Calculations on brucite-type H2NiO2 (under 0.5 GPa pressure) with r2SCAN+rVV10 (remark: without LO-TO splitting) yield a highest zone-center phonon of 3751 cm-1. In experiments on H2NiO2 (beta, brucite type, P-3m1) at ambient pressure, the highest zone-centre phonon is 3636 cm⁻¹ (powder, 300 K, FTIR transmission). With PBE, we obtain for a 2D sheet of NbWS4 (niobium tungsten sulfide) (under an in-plane biaxial strain of -1.5%) (remark: without LO-TO splitting) a highest zone-center phonon of 404 cm-1. With PET-OMat-S (machine-learned potential), we obtain for intermetallic AgCuNiSn [Pmm2] (remark: without LO-TO splitting) a highest zone-center phonon of 203 cm-1. Calculations on ordered Ta0.5Nb0.5C [P-6m2] (under 10 GPa pressure) with PBE (remark: without LO-TO splitting) yield a highest zone-center phonon of 710 cm-1. Calculations on tetragonal HfO2 with PBEsol (remark: without LO-TO splitting) yield a highest zone-center phonon of 674 cm-1. As measured, HfO2 (P21/c) has a highest zone-centre phonon of 773 cm⁻¹ (Raman scattering). Calculations on CuGaSSe [Cc] (-0.75% biaxial strain in the (001) plane) with PBE (remark: without LO-TO splitting) yield a highest zone-center phonon of 319 cm-1. With PBE, we obtain for ordered YSc0.5In0.5N2 [I-4m2] (remark: without LO-TO splitting) a highest zone-center phonon of 465 cm-1. Calculations on P3Sb [Pm] with PBEsol (remark: without LO-TO splitting) yield a highest zone-center phonon of 383 cm-1. With PET-OMat-S (machine-learned potential), we obtain for NiAgCu [P3m1] (remark: without LO-TO splitting) a highest zone-center phonon of 245 cm-1. Calculations on ordered Zn0.75Hg0.25Se0.25Te0.75 [R3m] with PET-OMat-S (machine-learned potential) (remark: without LO-TO splitting) yield a highest zone-center phonon of 185 cm-1. With GFN1-xTB (tight binding), we obtain for ordered AlP0.2As0.8 [I-4m2] (remark: without LO-TO splitting) a highest zone-center phonon of 411 cm-1. Calculations on KLaNBr [R3m] (-0.8% isotropic strain within the (11-20) plane) with PBEsol (remark: without LO-TO splitting) yield a highest zone-center phonon of 371 cm-1. With PET-OMAD-S (machine-learned potential), we obtain for GaInN2 [P3m1] (remark: without LO-TO splitting) a highest zone-center phonon of 671 cm-1. With PBEsol, we obtain for YScN2 (yttrium scandium nitride) [P4/mmm] (uniaxial strain ∥ [110]: +2%) (remark: without LO-TO splitting) a highest zone-center phonon of 527 cm-1. With PET-OMat-S (machine-learned potential), we obtain for intermetallic Fe2PtNi [Pmm2] (remark: without LO-TO splitting) a highest zone-center phonon of 252 cm-1. With PBE+D3(BJ), we obtain for 1T-SnSe2 [P-3m1] (remark: without LO-TO splitting) a highest zone-center phonon of 240 cm-1. With PBE, we obtain for Ga4PAsSb2 [Pm] (remark: without LO-TO splitting) a highest zone-center phonon of 323 cm-1. With PET-OMAD-S (machine-learned potential), we obtain for ordered ZnSe0.2Te0.8 [C2/m] (remark: without LO-TO splitting) a highest zone-center phonon of 151 cm-1. With MACE-MPA-0 (machine-learned potential), we obtain for CaSeO4 [Cmcm] (on the lattice of CaSO4) (remark: without LO-TO splitting) a highest zone-center phonon of 892 cm-1. With PBE, we obtain for Sc5In2N7 (scandium indium nitride) [C2/m] (C2/m chemical order, 38% hetero-pairs) (remark: without LO-TO splitting) a highest zone-center phonon of 602 cm-1. Calculations on InBNAs [R3m] with PET-MAD-S 1.6 (machine-learned potential) (remark: without LO-TO splitting) yield a highest zone-center phonon of 925 cm-1. Calculations on SiSn [P63mc] (+0.5% biaxial strain in the (0001) plane) with TPSS (remark: without LO-TO splitting) yield a highest zone-center phonon of 338 cm-1. Calculations on Sr2HfRuO6 [I4/m] with SevenNet-l3i5 (machine-learned potential) (remark: without LO-TO splitting) yield a highest zone-center phonon of 784 cm-1. Calculations on Sr3SiSe [P3m1] with PET-OMat-S (machine-learned potential) (remark: without LO-TO splitting) yield a highest zone-center phonon of 255 cm-1. Calculations on ordered Ga0.5Al0.5P [P-4m2] (+0.5% isotropic strain within the (001) plane) with MACE-MPA-0 (machine-learned potential) (remark: without LO-TO splitting) yield a highest zone-center phonon of 434 cm-1. With PET-OMat-S (machine-learned potential), we obtain for ordered GeSe0.8Te0.2 [C2/m] (remark: without LO-TO splitting) a highest zone-center phonon of 155 cm-1. Calculations on ordered PdSe0.5Te0.5 [P-6m2] with PBE (remark: without LO-TO splitting) yield a highest zone-center phonon of 174 cm-1. With PBEsol, we obtain for kyawthuite (BiSbO4) (remark: without LO-TO splitting) a highest zone-center phonon of 745 cm-1. As measured, it has a highest zone-centre phonon of 783 cm⁻¹ (powder, Raman). With LDA, we obtain for TlCaCl3 [Pm-3m] (remark: without LO-TO splitting) a highest zone-center phonon of 335 cm-1. Calculations on K4CdP2 (potassium cadmium phosphide) [R-3m] (lattice parameters set to K4ZnP2 values) with PBEsol (remark: without LO-TO splitting) yield a highest zone-center phonon of 366 cm-1. In the lab, unstrained K4CdP2 (R-3m) shows a highest zone-centre phonon of 355 cm⁻¹ (powder, far-infrared absorption). Calculations on ordered CaZr0.5Ti0.5O2S [I4mm] with LDA (remark: without LO-TO splitting) yield a highest zone-center phonon of 787 cm-1. With LDA, we obtain for ordered Sn0.125Si0.875 [P-43m] (+1% isotropic strain within the (001) plane) (remark: without LO-TO splitting) a highest zone-center phonon of 480 cm-1.